Computed values

* Ba2AuSb in Fm-3m: GGA-PBEsol calculated band gap Eg 0.52 eV
* F in C2/m, at 1.5 GPa: r2SCAN+D3(BJ) lowest optical phonon frequency at Γ (imaginary shown as negative) 106.9 cm-1
* PbSnSeS in Pmm2, no. 25, (100)-plane biaxial strain: +3%: HSE calculated band gap Eg 0.17 eV
* zinc-blende BN, uniaxial ε_[001] = +3.6%, ε⊥ = 0: HISS calculated minimum vertical band gap 11.31 eV, E_strain 19.95 meV per atom, longitudinal stress in uniaxial tension (+) or compression (−) 30.48 GPa [experiment: BN (hexagonal (layered), P63/mmc): smallest direct gap = 6.42 eV (film, 300 K, photocurrent excitation spectroscopy)]
* TaNbSi in Fmmm: r²SCAN unit-cell edge length a 5.072 Å, cell parameter along the b axis 8.738 Å, lattice parameter c 8.748 Å, calculated density 10.35 g/cm³, avg. NN distance rNN 2.604 Å
* BaAg2As2 in I4/mmm, no. 139: r²SCAN volume per atom 23.5 Å^3/atom [experiment: volume = 23.02 Å³/atom (295 K, diffraction)]
* Ag2In4Ni2Bi3Sb in C2, no. 5: GGA-PBEsol volume per atom 21.7 Å^3/atom
* Ti3Al5 in P4/mmm, no. 123: GGA-PBEsol E_f -0.30 eV/atom
* Ba4BiCl5 in Immm, no. 71: HSE calculated band gap Eg 1.76 eV
* TiAu4 in I4/mmm: r²SCAN (remark: doubtful: it relaxed to a cell whose proportions differ from the given one's by over 8%) bulk modulus K 130 GPa
* In2H2O2SeS in Pm, no. 6: r²SCAN E_f -1.10 eV/atom
* Y3BiSe4F4 in P3m1, no. 156: rVV10 bulk modulus K 71 GPa
* NbNiSi2 in P4/nmm, no. 129: PET-OMat-S (machine-learned potential) (remark: without LO-TO splitting) maximum zone-center phonon frequency (no LO-TO splitting) 373 cm-1
* MgCu2SiS2Se2 in C2, no. 5: sX-LDA calculated band gap Eg 2.47 eV
* ReGa in P2_13, no. 198: r²SCAN DOS within ~0.2 eV of EF 0.777 states/eV per atom
* coloradoite (HgTe), at a pressure of 8 GPa: PET-OMat-S (machine-learned potential) volume per atom 31.6 Å^3/atom [experiment: HgTe (F-43m) at ambient pressure: volume = 33.70 Å³/atom (diffraction)]
* Sc2InGaN4 in Amm2, no. 38, under uniaxial strain of -3.6% in the [100] direction: GGA-PBEsol E_strain 10.10 meV per atom, longitudinal stress in uniaxial tension (+) or compression (−) -6.546 GPa
* WCoP in P-62m: GGA-PBEsol ρ(300 K) 58.7 μΩ·cm
* TaNb2HfN4 in Pmm2: r²SCAN ρ(300 K) 32.7 μΩ·cm
* BaPdAgGa in R3m, no. 160: GGA-PBEsol c13 31.19 GPa, c33 71.28 GPa, c44 13.12 GPa, isotropically averaged Drude plasma energy 5.033 eV, Drude plasma frequency for light polarized in the basal plane 5.919 eV, c-axis Drude plasma frequency 2.434 eV
* Mn3HgSe2Te2 in P3m1: PET-OMat-S (machine-learned potential) (remark: not the ground state) c44 10.67 GPa, νH 0.354, speed of sound (longitudinal, polycrystalline) 3.149 km s⁻¹, polycrystalline transverse sound velocity 1.496 km s⁻¹, elastic Debye temperature θD 161.3 K
* ZnIn2ZrN4 in I-4, no. 82: SevenNet-0+D3(BJ) (machine-learned potential) GH 47.78 GPa, aggregate Young's modulus Y (VRH) 127.7 GPa, c11 168.6 GPa, c12 112.2 GPa, c13 110.9 GPa, c33 167.4 GPa
* CsRbAlGaS4 in C2: r²SCAN direction-averaged optical dielectric constant 3.375, orientationally averaged refractive index in the long-wavelength limit 1.837
* KTlSeS in Ima2, +2.25% uniaxial strain along [010]: r²SCAN calculated minimum vertical band gap 1.636 eV